D023 ZrAl3 (I4/mmm), +1% biaxial strain in the (001) plane / EAM (force field) / atomic volume 18.5 Å^3/atom; vs experiment: unstrained ZrAl3 (I4/mmm): volume = 17.34 Å³/atom (diffraction)
27R-SiC (#160), (0001) plane strained biaxially by +2% / LAK / electron effective mass 0.40 m_e; vs experiment: unstrained SiC (6H, P63mc): electron mass = 0.69 m_e
ordered CdS$_{0.5}$Te$_{0.5}$ (#160) / RPBE / elastic constant C$_{33}$ 64.39 GPa / elastic constant C$_{44}$ 11.94 GPa / Voigt-Reuss-Hill Poisson ratio ν$_{VRH}$ 0.330 / longitudinal sound velocity v$_{l}$ (polycrystalline) 3.315 km s⁻¹ / transverse elastic wave velocity in the polycrystal 1.670 km s⁻¹ / θ$_{D}$ from elastic constants 174.8 K
Ag3As (P63cm), +3% biaxial strain in the (0001) plane / PBEsol / calculated electronic band gap 0.00 eV
SrCuN (#194) / PBE / lowest zone-center optical phonon frequency (negative if imaginary) 95.96 cm-1
SnGe$_{3}$SSe$_{3}$ (#25), under 8 GPa pressure / PBEsol / atomic volume 20.0 Å^3/atom
cubic BaTiO3 (Pm-3m), -0.8% biaxial strain in the (001) plane / rigid-ion Morse (force field) / E$_{strained}$ − E$_{unstrained}$ 1.095 meV/atom / average in-plane normal stress (+ tensile, − compressive) -1.730 GPa
Hf$_{2}$ZrNiSi$_{4}$ (#6) / MACE-MPA-0 (machine-learned potential) / atomic volume 16.2 Å^3/atom
ZrHfSe4 (P-4m2) / GW (G0W0@PBE) / calculated smallest valence-to-conduction band gap at the same k-point 0.853 eV
diamond (C) / PBE / calculated smallest valence-to-conduction band gap at the same k-point 5.626 eV; vs experiment: smallest direct gap = 7.3 eV (ultraviolet reflectance with Kramers-Kronig analysis)
CsYHgSe3 (Cmcm) / LDA / atomic volume 29.2 Å^3/atom; vs experiment: volume = 30.65 Å³/atom (153 K, diffraction)
PbVO$_{2}$S (#123), under 6 GPa pressure / PBE / DOS within ~0.2 eV of E$_{F}$ 0.343 states/eV per atom / spin polarisation of the electronic states near the Fermi level 66.04 % / largest local magnetic moment (spin contribution) 0.996 μ_B
Mo3ReS6Se2 (Cm), +1.5% shear strain between [100] and [010] / optB88-vdW / DOS within ~0.4 eV of E$_{F}$ 0.280 states/eV per atom
GaAlNAs (#160) / PBE / a 3.624 Å / c lattice constant 18.09 Å / D$_{calc}$ 4.496 g/cm³ / mean nearest-neighbour distance 2.077 Å
YIn$_{4}$N$_{5}$ (#139) / PET-OMat-S (machine-learned potential) / enthalpy of formation -0.15 eV atom⁻¹
Ba$_{5}$Bi$_{3}$ (#193), uniaxial strain ε = +1% along [1-100] / PBEsol / a 10.24 Å / c lattice constant 7.750 Å / D$_{calc}$ 6.234 g/cm³ / mean nearest-neighbour distance 3.543 Å / minimum first-shell coordination distance d$_{min}$ of Bi 3.488 Å / maximum distance from Bi to its first-shell neighbors 4.498 Å; vs experiment: unstrained Ba5Bi3 (Mn5Si3 type, P63/mcm): a = 10.13, c = 7.79 Å (X-ray diffraction), density = 6.31 g/cm³ (X-ray diffraction)